DFT results

formula, space group, case, experiment, functional, remark, result
YAgS2, No. 156, -, -, PET-OMat-S (machine-learned potential), without LO-TO splitting, top optical phonon 306 cm-1
Sb2SeS2, -, sheet, -, HSE06@PBE, -, electron affinity 4.05 eV
Ca2PdAu, -, "(110)-cut slab, about 10 Å thick, with Sc for the outermost Ca", -, optB88-vdW, -, density of states within about 0.2 eV of the Fermi level 0.850 states/eV per atom
Ba2GeO2Te2, No. 11, "(110) surface, 9.3 Å film", -, PBEsol, -, mean distance to the nearest neighbour 2.234 Å; distance between the film's outermost nuclei 8.095 Å; shortest distance between two atoms 1.795 Å
Fe2RhNi9, P4/mmm, "neutral Ni vacancy (site 1 of 4), 48-atom cell, from the pure elements", -, r2SCAN, doubtful: it includes the strain energy of another functional's geometry, defect formation energy 1.16 eV
distrontium stannate, No. 138, "S on the O site (S_{O}) (site 1 of 3), 1 in 16", "undoped Sr2SnO4 (Cmce): optical gap = 4.6 eV (roughly, at an unstated temperature, by optical absorption)", evGW0@r2SCAN, -, calculated widest gap near the Fermi level 4.205 eV; calculated gap between filled and empty levels 4.205 eV
ZrGa2, Cmmm, "(010) surface, 12.8 Å film", -, r2SCAN, -, work function 3.92 eV
gallium(II) selenide, -, 2D sheet, -, r2SCAN, -, ionization energy 6.00 eV
Ca2Pt2SiGe5, No. 38, -, -, r2SCAN-L, doubtful: it includes the strain energy of another functional's geometry, energy of formation -0.52 eV/atom
Mg3AlB8, P6/mmm, -, -, LDA, -, density of states within about 0.4 eV of the Fermi level 0.189 states/eV per atom
Fe5B2Si, Fmmm, -, -, optB88-vdW, -, density of states within about 0.4 eV of the Fermi level 0.893 states/eV per atom; spin polarisation near the Fermi level -40.84 %; largest spin moment on one atom 1.824 μB
InSiTe3, No. 162, "Li on the In site (Li_{In}), 1 in 6", -, r2SCAN+D3(BJ), doubtful, substitution energy 0.38 eV